Compound  Symmetry  System  measured  Method  Remark  Result
ordered Cd0.2Zn0.8Se  I-4m2  at the lattice parameters of PbZn4Se5  -  HSE06  -  mean distance to the nearest neighbour 2.546 Å; mean distance from the Cd site to its 4 nearest neighbours 2.695 Å
Ta2MnAu9  P4/mmm  -  -  HSE06  -  magnetic moment 0.78 μB/atom
Mg4Pd3In  P4/mmm  under uniaxial strain of -1.2% in the [001] direction  -  PBEsol  -  density of states within about 0.2 eV of the Fermi level 0.336 states/eV per atom; energy relative to the unstrained cell 0.020 meV/atom; uniaxial stress, positive in tension -0.350 GPa
CrPt7  I4/mmm  under uniaxial strain of +1.5% in the [001] direction  -  SevenNet-l3i5 (machine-learned potential)  -  energy relative to the unstrained cell 1.476 meV/atom; uniaxial stress, positive in tension 2.084 GPa
HfTi2Te6  P-31m  biaxial ε∥ = -1.2%, (0001) plane  -  rev-vdW-DF2  doubtful: the average over energy may be far from the value at the Fermi level itself, and can even change the other way  density of states within about 0.2 eV of the Fermi level 0.489 states/eV per atom
U2Zr  P6/mmm  -  -  rMS-RPBEl  -  formation energy 0.15 eV/atom
ordered Mg0.5Cd0.5Y3Si2  P4/mmm  at the lattice parameters of MgCdY6Al4  -  r2SCAN  -  calculated band gap 0.00 eV
YbFe2Ge2  I4/mmm  AFM stacking of FM (110) layers  YbFe2Ge2 (I4/mmm): band gap 0 eV (a metal, no gap)  r²SCAN+rVV10  -  calculated band gap 0.00 eV